## NbWCu2Al4 in C222, C222 order
r2SCAN meta-GGA results
theoretical density: 7.287 g cm⁻³
average nearest-neighbour interatomic distance: 2.582 Å
a: 5.196 Å
length of lattice vector b: 15.57 Å
unit-cell edge length c: 8.648 Å

## Ca2MoO4 in I4/mmm
r2SCAN meta-GGA results
theoretical density: 4.385 g cm⁻³
average nearest-neighbour interatomic distance: 2.052 Å
a: 3.846 Å
unit-cell edge length c: 12.29 Å
average of the 9 shortest interatomic distances from the Ca site: 2.645 Å

## Mn2CoIn in F-43m, +1.2% biaxial strain in the (001) plane
DFT (PBEsol) results
remark: doubtful
theoretical density: 8.807 g cm⁻³
average nearest-neighbour interatomic distance: 2.590 Å
d$_{min}$(Co–first shell): 2.590 Å
longest Co–X distance (X = first-shell neighbor): 2.590 Å
(001) out-of-plane strain: -1.549 %

## VCoGe$_2$ in P4/nmm
r2SCAN meta-GGA results
theoretical density: 7.879 g cm⁻³
average nearest-neighbour interatomic distance: 2.465 Å
a: 3.630 Å
unit-cell edge length c: 8.161 Å
average of the 12 shortest interatomic distances from the V site: 2.706 Å

## W$_3$TaS$_2$Se$_4$Te$_2$ in P3m1, P3m1 chemical order, 8% hetero-pairs
r²SCAN+D3(BJ) results
theoretical density: 8.860 g cm⁻³
average nearest-neighbour interatomic distance: 2.541 Å
a: 3.361 Å
unit-cell edge length c: 52.42 Å

## HfTaNb in P3m1
DFT (PBEsol) results
theoretical density: 13.37 g cm⁻³
average nearest-neighbour interatomic distance: 2.836 Å
a: 4.693 Å
unit-cell edge length c: 2.945 Å
average of the 14 shortest interatomic distances from the Hf site: 3.079 Å

## CaLi in Pm-3m
r2SCAN meta-GGA results
theoretical density: 1.214 g cm⁻³
average nearest-neighbour interatomic distance: 3.470 Å
a: 4.006 Å
average of the 8 shortest interatomic distances from the Li site: 3.470 Å

## K$_3$MoTe$_4$ in I-43m
r2SCAN meta-GGA results
theoretical density: 3.908 g cm⁻³
average nearest-neighbour interatomic distance: 2.920 Å
a: 8.504 Å
mean radius of the first coordination shell around the tellurium site: 2.587 Å

## SnSc$_2$Se$_2$Te$_2$ in Imm2
r2SCAN meta-GGA results
theoretical density: 5.198 g cm⁻³
average nearest-neighbour interatomic distance: 2.752 Å
a: 5.788 Å
length of lattice vector b: 5.926 Å
unit-cell edge length c: 11.58 Å
mean radius of the first coordination shell around the scandium site: 2.849 Å

## Co$_2$CuAl in P4/mmm
DFT (PBEsol) results
theoretical density: 7.756 g cm⁻³
average nearest-neighbour interatomic distance: 2.499 Å
a: 3.572 Å
unit-cell edge length c: 3.496 Å
average of the 12 shortest interatomic distances from the Co site: 2.508 Å

## Y$_2$ZnMnO$_6$ in C2/m, AFM, alternating (001) planes
DFT (PBEsol) results
theoretical density: 5.997 g cm⁻³
average nearest-neighbour interatomic distance: 1.964 Å

## K$_2$Sb$_2$TeSe$_3$ in P1
HSE06 hybrid DFT results
theoretical density: 3.936 g cm⁻³
average nearest-neighbour interatomic distance: 2.780 Å
a: 6.625 Å
length of lattice vector b: 6.931 Å
unit-cell edge length c: 7.362 Å
average of the 6 shortest interatomic distances from the K site: 3.449 Å

## VMoS$_3$Se in P3m1
rVV10 results
theoretical density: 4.723 g cm⁻³
average nearest-neighbour interatomic distance: 2.433 Å
a: 3.252 Å
unit-cell edge length c: 24.72 Å
average of the 6 shortest interatomic distances from the Mo site: 2.495 Å

## Sc$_2$InSbO$_6$ in R3
r2SCAN meta-GGA results
theoretical density: 5.502 g cm⁻³
average nearest-neighbour interatomic distance: 2.106 Å
a: 5.562 Å
unit-cell edge length c: 14.28 Å
average of the 3 shortest interatomic distances from the In site: 2.195 Å

## Y$_3$Ni$_4$Ge$_4$ in Immm
r2SCAN meta-GGA results
theoretical density: 7.178 g cm⁻³
average nearest-neighbour interatomic distance: 2.596 Å
a: 4.071 Å
length of lattice vector b: 6.685 Å
unit-cell edge length c: 13.47 Å
average of the 5 shortest interatomic distances from the Ni site: 2.508 Å

## Sn5CdSe6 in C2/m
r2SCAN meta-GGA results
theoretical density: 6.104 g cm⁻³
average nearest-neighbour interatomic distance: 2.905 Å
a: 7.330 Å
length of lattice vector b: 12.63 Å
unit-cell edge length c: 7.355 Å
∠(a, c) of the conventional cell: 109.5 degrees

## CsLiZrF$_6$ in P-31c
HSE06 hybrid DFT results
theoretical density: 3.352 g cm⁻³
average nearest-neighbour interatomic distance: 2.133 Å
a: 5.505 Å
unit-cell edge length c: 13.03 Å

## Li3CuCl6 in R3
HSE06 hybrid DFT results
theoretical density: 2.573 g cm⁻³
average nearest-neighbour interatomic distance: 2.393 Å
a: 6.239 Å
unit-cell edge length c: 17.06 Å
average of the 4 shortest interatomic distances from the Cl site: 2.514 Å

## Pb$_2$Ge$_3$Se$_5$ in R-3m
r2SCAN meta-GGA results
theoretical density: 6.825 g cm⁻³
average nearest-neighbour interatomic distance: 2.884 Å
a: 4.118 Å
unit-cell edge length c: 51.05 Å
average of the 6 shortest interatomic distances from the Pb site: 3.054 Å

## Mg$_4$Ta$_2$O$_9$ in P321
DFT (PBEsol) results
theoretical density: 5.962 g cm⁻³
average nearest-neighbour interatomic distance: 1.929 Å
a: 5.225 Å
unit-cell edge length c: 14.21 Å

## NiTa2Se6 in C2/m
r²SCAN+rVV10 results
theoretical density: 7.553 g cm⁻³
average nearest-neighbour interatomic distance: 2.447 Å
a: 12.65 Å
length of lattice vector b: 3.391 Å
unit-cell edge length c: 10.41 Å
∠(a, c) of the conventional cell: 118.3 degrees

## CaSeF in C2/m
HSE06 hybrid DFT results
theoretical density: 3.495 g cm⁻³
average nearest-neighbour interatomic distance: 2.253 Å
a: 6.793 Å
length of lattice vector b: 5.309 Å
unit-cell edge length c: 7.358 Å
∠(a, c) of the conventional cell: 98.61 degrees

## Pt$_7$Pd in Fm-3m, (001) biaxial strain, ε = +2.25%
r2SCAN meta-GGA results
theoretical density: 19.80 g cm⁻³
average nearest-neighbour interatomic distance: 2.771 Å
d$_{min}$(Pt–first shell): 2.771 Å
longest Pt–X distance (X = first-shell neighbor): 2.847 Å
(001) out-of-plane strain: -3.298 %

## FeIr3 in Pm-3m
r2SCAN meta-GGA results
remark: not the ground state; doubtful
theoretical density: 19.81 g cm⁻³
average nearest-neighbour interatomic distance: 2.656 Å
a: 3.757 Å
average of the 12 shortest interatomic distances from the Fe site: 2.656 Å
observed: density 19.3 g/cm³ (chengdeite, X-ray density), a = 3.792 Å (chengdeite)

## CrFe$_4$Rh in F-43m, (001) biaxial strain, ε = +0.75%
DFT (PBEsol) results
remark: doubtful
theoretical density: 9.026 g cm⁻³
average nearest-neighbour interatomic distance: 2.429 Å
d$_{min}$(Cr–first shell): 2.689 Å
longest Cr–X distance (X = first-shell neighbor): 2.827 Å
(001) out-of-plane strain: -0.561 %

## BeMg$_3$S$_2$Se$_2$ in R3m
DFT (PBEsol) results
theoretical density: 2.870 g cm⁻³
average nearest-neighbour interatomic distance: 2.355 Å
a: 3.942 Å
unit-cell edge length c: 39.20 Å
average of the 4 shortest interatomic distances from the Mg site: 2.472 Å

## thallium hexafluoroantimonate in R-3
HSE06 hybrid DFT results
theoretical density: 5.142 g cm⁻³
average nearest-neighbour interatomic distance: 2.040 Å
a: 7.821 Å
unit-cell edge length c: 8.049 Å
shortest distance between thallium and a neighbouring atom: 3.031 Å
observed: a = 7.67 Å (powder X-ray diffraction)

## ZrNbZn$_6$ in Amm2
r2SCAN meta-GGA results
theoretical density: 7.669 g cm⁻³
average nearest-neighbour interatomic distance: 2.759 Å
a: 7.872 Å
length of lattice vector b: 5.636 Å
unit-cell edge length c: 16.88 Å

## MgTi$_3$Ni$_4$ in R-3m
r2SCAN meta-GGA results
theoretical density: 6.200 g cm⁻³
average nearest-neighbour interatomic distance: 2.498 Å
a: 4.230 Å
unit-cell edge length c: 20.88 Å
average of the 14 shortest interatomic distances from the Ni site: 2.775 Å

## ScAlPAs in Cm
r2SCAN meta-GGA results
theoretical density: 3.525 g cm⁻³
average nearest-neighbour interatomic distance: 2.420 Å
a: 13.76 Å
length of lattice vector b: 3.923 Å
unit-cell edge length c: 6.373 Å
∠(a, c) of the conventional cell: 103.1 degrees

## NiIr$_2$Cu$_3$ in Pmmm
DFT (PBEsol) results
theoretical density: 14.32 g cm⁻³
average nearest-neighbour interatomic distance: 2.563 Å
a: 2.587 Å
length of lattice vector b: 3.609 Å
unit-cell edge length c: 7.870 Å
average of the 12 shortest interatomic distances from the Ir site: 2.595 Å

## Cu2InAlSe4 in Ama2
r2SCAN meta-GGA results
theoretical density: 5.262 g cm⁻³
average nearest-neighbour interatomic distance: 2.423 Å
a: 8.065 Å
length of lattice vector b: 8.082 Å
unit-cell edge length c: 11.33 Å